DFT results

| formula | symmetry | method | bulk modulus [GPa] | experiment |
|---|---|---|---|---|
| trigonal VS2 | P-3m1 | PBE+D3(BJ) | 56 | - |
| Pt2Pd2GeSi3 | Pm | MACE-MPA-0 (machine-learned potential) | 156 | - |
| simple cubic As | - | PET-OMat-S (machine-learned potential) | 78 | As (R-3m): bulk modulus 59 GPa |
| monoclinic HfTi2SiO8 | C2/m | SevenNet-0+D3(BJ) (machine-learned potential) | 217 | - |
| tetragonal SrMgTe2 | P4/mmm | AM05 | 38 | - |
| cubic ZnV2Se4 | Fd-3m | MACE-MPA-0 (machine-learned potential) | 67 | - |
| rhombohedral MnZnC2O6 | R-3 | MACE-MPA-0 (machine-learned potential) | 108 | - |
| tetragonal NaSbTe2 | P4/mmm | PBEsol | 44 | - |
| rhombohedral PbSb2O6 | R3 | PBEsol | 56 | - |
| monoclinic ordered Ge1.5Si1.5N4 | Cc | PET-OMAD-S (machine-learned potential) | 195 | - |
| trigonal MgCdZn2O4 | P3m1 | PBEsol | 125 | - |
| L12 LaSn3 | Pm-3m | PBEsol | 64 | bulk modulus 51.5 GPa (295 K, from elastic constants of the neutron phonon dispersion) |
| L10 TiAl | - | PBEsol | 121 | TiAl (γ, P4/mmm): bulk modulus 110 GPa (298 K) |
| tetragonal ordered HgSe0.5S0.5 | P-4m2 | PBEsol | 55 | - |
| hexagonal WN | P6_3mc | PBEsol | 322 | WN (P-6m2): bulk modulus 383 GPa |
| rhombohedral PtAu | R-3m | PET-MAD-S 1.6 (machine-learned potential) | 183 | - |
| orthorhombic GaBNSb | Pmn2_1 | PET-MAD-S 1.6 (machine-learned potential) | 111 | - |
| InAlPBi | Pmm2 | PET-MAD-S 1.6 (machine-learned potential) | 54 | - |
| CdZn3S2Se2 | R3m | PBEsol | 66 | - |
| rocksalt InP | Fm-3m | GFN1-xTB (tight binding) | 100 | bulk modulus 130 GPa (6-coordinate, high-pressure phase) |
| orthorhombic MnFe3 | Pmm2 | PBEsol | 324 | - |
| monoclinic ScAu2FeO4 | C2/m | SevenNet-0 (machine-learned potential) | 133 | - |
| monoclinic HfZr2Nb2N5 | Cm | PET-MAD-S 1.6 (machine-learned potential) | 220 | - |
| EuSnNAs | P3m1 | SevenNet-0 (machine-learned potential) | 52 | - |